trigonal SrGaSiH [#156] was studied in DFT (PBEsol), where its G_H equals 45.20 GPa, its Hill Young's modulus E_H equals 106.7 GPa, its C11 equals 154.5 GPa, its C12 equals 35.83 GPa, its C13 equals 24.47 GPa and its C33 equals 65.92 GPa.

Within DFT (PBE), hexagonal NbMoSiC [#187] is found to have a cell volume per atom of 13.5 Å³ per atom.

rock-salt sodium bromide (under biaxial strain of +1% in the (111) plane) was studied in HSE06@PBE, where its calculated smallest direct gap equals 5.220 eV. Experimentally, unstrained NaBr (NaCl structure, Fm-3m) has a band gap of 7.5 eV (approximate value).

Within PET-MAD-S 1.6 (machine-learned potential), tetragonal Nb2Si2CN [#99] is found to have a cell volume per atom of 11.6 Å³ per atom.

Within DFT (PBEsol), zinc-blende gallium phosphide (under biaxial strain of -0.75% in the (001) plane) is found to have a Poisson's ratio (Hill) of 0.249, a v_L (polycrystal) of 6.150 km/s, a S-wave velocity of the polycrystalline material of 3.555 km/s and a Debye temperature derived from elastic moduli of 433.3 K. Experimentally, unstrained GaP (F-43m) has a Poisson's ratio of 0.305 (298 K), a longitudinal speed of sound of 6.32 km/s (298 K) and a transverse speed of sound of 3.75 km/s. Experimentally, unstrained GaP (zincblende, F-43m) has a Debye temperature of 456 K.

Within DFT (PBEsol), D022-TiGa3 [I4/mmm] is found to have a bulk modulus B_0 of 114 GPa.

LaAg [Pm-3m] was studied in DFT (PBEsol), where its average DOS within approximately ±0.2 eV of the Fermi level equals 1.061 states/eV per atom, its mean Fermi velocity ⟨v_F⟩ equals 4.704 10⁵ m/s, its G_H equals 14.07 GPa, its Hill Young's modulus E_H equals 39.07 GPa, its C11 equals 66.81 GPa and its C12 equals 54.25 GPa. Measurements on LaAg (Pm-3m) find a C11 of 60.3 GPa (270 K, elastic constant measurement) and a C12 of 43.2 GPa (270 K, elastic constant measurement).

Within DFT (PBEsol), L12 scandium trialuminide (remark: doubtful) is found to have a mean Fermi velocity ⟨v_F⟩ of 7.516 10⁵ m/s.